First-principles data

HfZrVSe6 (R3), lattice parameters set to HfZrTaSe6 values by rev-vdW-DF2 => net moment 0.13 μB per atom
IrPb (P63/mmc) by TM => volume 20.8 Å³ per atom [lab value: volume 19.21 Å³/atom (diffraction)]
antiperovskite Sr3GeO (Pnma) by LDA => volume 24.3 Å³ per atom [lab value: volume 25.73 Å³/atom (diffraction)]
TiMo2S6 (P-31m), lattice parameters set to TiSn2S6 values by r2SCAN+rVV10 => net moment 0.44 μB per atom
C2H6Hg (P21/c) by HSE06+D3 (remark: doubtful) => hole mass (harmonic mean over directions) 2.301 m_e
ZnPtF6 (P-31c) by HSE06 => calculated smallest direct gap 4.353 eV
LiNb13O33 (C2/m) by PET-OMat-S+D3(BJ) (machine-learned potential) => volume 14.5 Å³ per atom
calcite-type FeBO3 (R-3c), -2% uniaxial strain along [0001] by r²SCAN => hole mass (harmonic mean over directions) 1.055 m_e, largest spin moment on one atom 4.105 μB, energy relative to the unstrained cell 2.459 meV/atom, uniaxial stress, positive in tension -4.208 GPa [lab value: unstrained FeBO3 (R-3c): ordered moment 4.7 μB (for Fe, 77 K)]
Zr2PtS2Se4 (P3m1) by r2SCAN+D3(BJ) => volume 23.3 Å³ per atom
HfCo2Sn (P42/mmc), spins alternating (100) planes by r²SCAN => density of states within about 0.4 eV of the Fermi level 0.486 states/eV per atom, largest spin moment on one atom 1.226 μB
ordered Cd0.5Zn0.5Te (P-4m2) by HSEsol => calculated smallest direct gap 1.587 eV, median energy of the optical transitions 4.917 eV
CoCu8 (I4/mmm) by LDA (remark: doubtful: it includes the strain energy of another functional's geometry) => energy of formation 0.11 eV per atom
Y3ScO6 (R3), +1.6% uniaxial strain along [0001], other dimensions held by r2SCAN+D3(BJ)-ATM => energy relative to the unstrained cell 2.086 meV/atom, uniaxial stress, positive in tension 3.051 GPa
SrFe2Se6 (P-31m) by GGA-PBEsol => volume 22.5 Å³ per atom
PdCu5P (P4/mmm) by revTPSS => energy of formation -0.01 eV per atom
Ta5TiGa2C2 (Amm2) by AM05 (remark: doubtful: it includes the strain energy of another functional's geometry) => energy of formation -0.57 eV per atom
CaYPd2Sn2 (P-3m1) by GGA-PBEsol => energy of formation -0.87 eV per atom
RuGaF6 (R-3) by HSE06 => elastic constant C44 62.17 GPa, largest spin moment on one atom 0.745 μB, Poisson's ratio (Hill average) 0.132, longitudinal speed of sound in a polycrystal 4.348 km/s, transverse speed of sound in a polycrystal 2.832 km/s, elastic Debye temperature 398.5 K
tetragonal CaTiO3 (I4/mcm), -1.5% uniaxial strain along [110] by SOGGA11 (remark: doubtful) => hole mass (harmonic mean over directions) 1.974 m_e
VHf2Pt2S10 (P-3m1) by LDA (remark: doubtful: it includes the strain energy of another functional's geometry) => energy of formation -1.06 eV per atom
Bi2CN2O2 (P-3m1) by vdW-DF-C09 => energy of formation -0.60 eV per atom
ZnInAsSe (R3m) by SevenNet-0 (machine-learned potential) (remark: without LO-TO splitting) => top optical phonon 197 cm⁻¹
Ba3SrSn2O8 (Amm2) by HSE06+BSE => refractive index at 589 nm with excitons 2.107
InGa7Se7S (P3m1), at a pressure of 6 GPa by LDA => hole mass (harmonic mean over directions) 0.204 m_e
HgCu2SbS4 (I-42m) by r²SCAN => density 5.450 g/cm³, mean distance to the nearest neighbour 2.367 Å, lattice constant a 5.607 Å, lattice constant c 11.20 Å, mean distance from the Hg site to its 4 nearest neighbours 2.579 Å
PbAl2HfO6 (Amm2) by GGA-PBEsol (remark: doubtful) => hole mass (harmonic mean over directions) 1.192 m_e
MnPd3 (P63/mmc) by r2SCAN+rVV10 => volume 14.7 Å³ per atom [lab value: MnPd3 (I4/mmm): volume 14.83 Å³/atom (diffraction)]
Ba2AgAl2O6 (C2/m) by MVS => density of states within about 0.4 eV of the Fermi level 0.190 states/eV per atom
baddeleyite-type TiO2 (P21/c), lattice parameters set to VO2 values by HSE06 => calculated smallest direct gap 3.672 eV [lab value: unstrained TiO2 (anatase, I41/amd): smallest direct gap 3.5 eV]
Ga2Al2BSb5 (R3m) by GGA-PBEsol => density of states within about 0.2 eV of the Fermi level 0.036 states/eV per atom
C10H10F6BrN2P (C2/m) by r2SCAN+rVV10+SOC => energy of formation -0.73 eV per atom
ordered V3Ge0.5Sn0.5 (Pm-3), at a pressure of 6 GPa by AM05 => volume 13.5 Å³ per atom